First-principles data

Hf1 Se2 (No. 194) by r2SCAN+rVV10 -> enthalpy of formation -1.35 eV per atom
Lu1 O4 P1 (No. 14) by PBE+D3(BJ) (remark: doubtful: it includes the strain energy of another functional's geometry) -> enthalpy of formation -2.94 eV per atom; vs observed: Lu1 O4 P1 (I41/amd): formation enthalpy -1956 kJ/mol (powder, 298.15 K, oxide-melt solution calorimetry)
Al1 Sb2 Sc1 (No. 156) by LDA -> enthalpy of formation -0.27 eV per atom
Fe2 O6 Sr1 Ti1 (No. 155) by BLYP (remark: not the ground state) -> enthalpy of formation -2.18 eV per atom
Nb1 O5 Ta1 (No. 107) by PBEsol -> enthalpy of formation -2.66 eV per atom
Ca1 Mg1 O4 (No. 14) by MACE-MPA-0+D3(BJ) (machine-learned potential) -> enthalpy of formation -2.06 eV per atom
B2NSb (Cmm2) by LDA (remark: doubtful: it includes the strain energy of another functional's geometry) -> enthalpy of formation 0.50 eV per atom
Bi1 Ga1 Ge2 Se5 (No. 156) by r2SCAN+rVV10 -> enthalpy of formation -0.31 eV per atom
Hf1 S8 Ti2 Zr1 (No. 35) by SevenNet-0+D3(BJ) (machine-learned potential) -> enthalpy of formation -1.41 eV per atom
O6 Ti1 Zr2 (No. 71) by r²SCAN (remark: doubtful: it includes the strain energy of another functional's geometry) -> enthalpy of formation -3.44 eV per atom
VSeO5 (Pnma) by PBE -> enthalpy of formation -1.27 eV per atom
Pb3 S1 Se2 (No. 139) by PBEsol -> enthalpy of formation -0.54 eV per atom
ordered CdS0.5Se0.5 (No. 166) by PBEsol -> enthalpy of formation -0.49 eV per atom
C40 VSi2 by MACE-MPA-0 (machine-learned potential) -> enthalpy of formation -0.49 eV per atom; vs observed: formation enthalpy -112.4 kJ/mol (powder, high-temperature calorimetry)
ordered PdGe0.5Si0.5 (No. 123) by MACE-MPA-0 (machine-learned potential) (remark: doubtful: it relaxed to a cell whose proportions differ from the given one's by over 8%) -> enthalpy of formation -0.31 eV per atom
Mn1 Ni9 Pd1 Pt1 (No. 99) by PBE (remark: doubtful: it includes the strain energy of another functional's geometry) -> enthalpy of formation -0.02 eV per atom
Al1 In5 N6 (No. 157) by r²SCAN (remark: doubtful: it includes the strain energy of another functional's geometry) -> enthalpy of formation -0.36 eV per atom
Ge3 N8 Si2 Sn1 (No. 6) by PBE+D3(BJ) (remark: doubtful: it includes the strain energy of another functional's geometry) -> enthalpy of formation -0.32 eV per atom
YLuB4C4 (P4/m) by PET-MAD-S 1.6 (machine-learned potential) -> enthalpy of formation -0.56 eV per atom
K1 La1 Nb1 O6 Ti1 (No. 216) by SevenNet-0 (machine-learned potential) -> enthalpy of formation -2.86 eV per atom
cubic CsGeI3 (Pm-3m) by PBE (remark: doubtful: it includes the strain energy of another functional's geometry) -> enthalpy of formation -0.95 eV per atom
Ag3 F12 Fe4 Na1 (No. 6) by PBE+U -> enthalpy of formation -2.21 eV per atom
N2 Nb1 Ti1 (No. 141) by PBEsol -> enthalpy of formation -1.59 eV per atom
Se1 Te2 Zn3 (No. 44) by SevenNet-0 (machine-learned potential) -> enthalpy of formation -0.56 eV per atom
Ga5P3As2 (R3m) by r²SCAN (remark: doubtful: it includes the strain energy of another functional's geometry) -> enthalpy of formation -0.48 eV per atom
O6 Re1 Sr2 Ti1 (No. 225) by PBE (remark: doubtful: it includes the strain energy of another functional's geometry) -> enthalpy of formation -2.62 eV per atom
orthorhombic ZnGeN2 (Pna21) by LDA (remark: doubtful: it includes the strain energy of another functional's geometry) -> enthalpy of formation -0.63 eV per atom
ordered GaSn0.75Ge0.25 (No. 121) by RPBE (remark: doubtful: it includes the strain energy of another functional's geometry) -> enthalpy of formation 0.13 eV per atom
BaLiTeF (P4/nmm) by PET-MAD-S 1.6+D3(BJ) (machine-learned potential) -> enthalpy of formation -2.66 eV per atom
C3 Co6 Mn11 Y2 (No. 166) by PBE -> enthalpy of formation -0.03 eV per atom
ordered Zr0.5Hf0.5O2 (No. 5) by PBE -> enthalpy of formation -3.29 eV per atom
TaWSe2Te2 (P-6m2) by PBE (remark: doubtful: it includes the strain energy of another functional's geometry) -> enthalpy of formation -0.44 eV per atom